Task: estimate the hybrid DFT (HSE06) result for Cu2BeSiSeS3 in Pc.
Answer: calculated Eg^dir 3.32 eV, crystallographic density Dx 4.00 g/cm³ and energy above the convex hull of competing phases 6 meV atom⁻¹

Q: What does hybrid DFT (HSE06) give for La2Si2O7 in C2/m?
A: The calculated Eg^dir is 6.31 eV.

Q: What does hybrid DFT (HSE06) give for Ag2Au3Sc5O10 in Cmcm?
A: The calculated Eg^dir is 3.28 eV and the calculated Eg^SOC is 3.10 eV.

Task: estimate the hybrid DFT (HSE06) result for NaHoGe2Te4 in R-3m (remark: 4f levels left out).
Answer: calculated Eg^dir 1.99 eV and calculated Eg^SOC 1.23 eV

Task: estimate the r2SCAN+rVV10 result for HgIn2S4 in R3m.
Answer: calculated Eg^dir 0.25 eV
Measurements on HgIn2S4 (Fd-3m) find a smallest direct gap of 1.75 eV (optical reflection).

Q: What does hybrid DFT (HSE06) give for ZnInGaP4H4 in Pc?
A: The calculated Eg^dir is 2.82 eV, the crystallographic density Dx is 3.15 g/cm³ and the energy above the convex hull of competing phases is 29 meV atom⁻¹.

Q: What does hybrid DFT (HSE06) give for Hg2Ta2O7 in Fd-3m?
A: The calculated Eg^dir is 2.73 eV and the calculated Eg^SOC is 2.01 eV.
Experimentally, it has a band gap of 1.8 eV.

Q: What does hybrid DFT (HSE06) give for Sr3GeO in P63/mmc?
A: The calculated Eg^dir is 1.35 eV and the calculated Eg^SOC is 1.29 eV.

Q: What does hybrid DFT (HSE06) give for ScSbSe3 in R3m?
A: The calculated Eg^dir is 1.24 eV.

Q: What does hybrid DFT (HSE06) give for MnGaO3 in P21?
A: The calculated Eg^dir is 2.65 eV, the crystallographic density Dx is 5.47 g/cm³ and the energy above the convex hull of competing phases is 36 meV atom⁻¹.

Q: What does r2SCAN+rVV10 give for GaAlTe2 in Cmc21?
A: The calculated Eg^dir is 1.67 eV.

Task: estimate the HSE06+D3 result for Rb3Mg2ZnAs3 in Pmmn.
Answer: calculated Eg^dir 1.90 eV, calculated Eg^SOC 1.70 eV, crystallographic density Dx 4.27 g/cm³ and energy above the convex hull of competing phases -6 meV atom⁻¹

Q: What does DFT (r2SCAN) give for CuGaSi2P4 in Pc?
A: The calculated Eg^dir is 1.27 eV.

Task: estimate the hybrid DFT (HSE06) result for Cu2GaBTe4 in I-4.
Answer: calculated Eg^dir 1.91 eV

Q: What does hybrid DFT (HSE06) give for CaTh2N3F in R-3m?
A: The calculated Eg^dir is 2.83 eV and the calculated Eg^SOC is 2.13 eV.

Task: estimate the hybrid DFT (HSE06) result for BeIr2O4 in Pnma.
Answer: calculated Eg^dir 2.91 eV, crystallographic density Dx 11.01 g/cm³ and energy above the convex hull of competing phases 118 meV atom⁻¹